DFT results

r2SCAN predicts that Ag3Ga2AlSe6 (space group I-4) has a volume of 24.8 Å³ per atom.
PBEsol gives monoclinic Hf3Ti3Mo2N8 (space group P2/m, no. 10) a volume of 10.3 Å³ per atom.
r2SCAN+rVV10 gives MgSnO2 (space group Pmm2) a volume of 16.7 Å³ per atom.
r2SCAN predicts that Ni6Mn5Fe (space group C2/m) (remark: doubtful: it relaxed to a cell whose proportions differ from the given one's by over 8%) has a volume of 12.4 Å³ per atom.
PET-OMAD-S (machine-learned potential) predicts that monoclinic TiMoSi4 (space group C2/m, no. 12) has a volume of 13.8 Å³ per atom.
MACE-MPA-0 (machine-learned potential) gives Sn2SSe2Te (space group Imm2) a volume of 28.5 Å³ per atom.
Experiment gives La2ZnRhO6 (P21/c) a volume of 12.50 Å³/atom (diffraction). PET-OMat-S (machine-learned potential) gives La2ZnRhO6 (space group P21/c) a volume of 12.8 Å³ per atom.
HSE06 gives orthorhombic Ca2MgAsSb (space group Cmc21, no. 36) a volume of 28.0 Å³ per atom.